1. tetragonal ordered Cd0.25Zn0.75Se in I-42m, No. 121: HSE06 calculated band gap 2.1 eV; vs observed: Cd0.25Zn0.75Se (alloy, F-43m): band gap 2.46 eV (film, 15 K, photoluminescence)
2. tetragonal MoFe31Pd32 in I4/mmm, No. 139: r2SCAN formation enthalpy -0.1 eV atom⁻¹
3. monoclinic Mg2HgTe3 in Cc, No. 9: r2SCAN+rVV10 calculated minimum direct band gap 1.70 eV
4. triclinic AgPb11Sn4Te16 in P1, No. 1: HSEsol mean atomic volume 32 Å³/atom
5. c-hafnia: r2SCAN formation enthalpy -3.7 eV atom⁻¹; vs observed: HfO2 (monoclinic, P21/c): formation enthalpy -1144.7 kJ/mol, or -3.9547 eV/atom (298 K)
6. SiSe2 in P21/c, scheme: MBD, parts: layers: HSE06 without dispersion (on r2SCAN+rVV10's structures) exfoliation energy E_exf at the HSE06 level with no vdW term -1.6 meV/Å^2
7. Sn2Te3 in Pnma: r2SCAN+rVV10 mean atomic volume 33 Å³/atom
8. hexagonal TaOsSi in P-62m, No. 189: r2SCAN theoretical density 14.98 g cm⁻³, decomposition energy ΔEd (compound minus competing phases) 29 meV/atom, crystal binding energy relative to isolated atoms 7.49 eV atom⁻¹, D(EF) 0.72 per eV per atom
9. orthorhombic Y6Al3O in Cmc21, No. 36: r2SCAN+rVV10 elongation of the equilibrium crystal shape 1.02, flatness of the equilibrium crystal shape 1.05, surface area fraction of the dominant form on the equilibrium crystal shape 19 %, average surface energy γ_avg of the Wulff particle 1.218 J m⁻², E_form (5 nm NP) -0.628 eV atom⁻¹, equilibrium crystal shape (ECS) sphericity Ψ 0.97
10. rhombohedral CrVO3 in R3c, No. 161: r2SCAN+U formation enthalpy -2.4 eV atom⁻¹
11. monoclinic Ba3Ga3N5 in C2/c, No. 15: r2SCAN calculated minimum direct band gap 1.97 eV
12. chalcopyrite silver indium telluride, elements: metals: r2SCAN+rVV10 minimum site-exchange energy of two unlike atoms 0.84 eV